DFT results

HSE06 run on stannite Cu2ZnGeSe4, uniaxial strain ε = -3.6% along [100] finished: atomic volume = 21.9 Å^3/atom [lab value: unstrained Cu2ZnGeSe4 (I-42m): volume = 21.73 Å³/atom (diffraction)]
r²SCAN run on SrAgPO4 [I-4] finished: m_h* (harmonic average over directions) = 6.619 m_e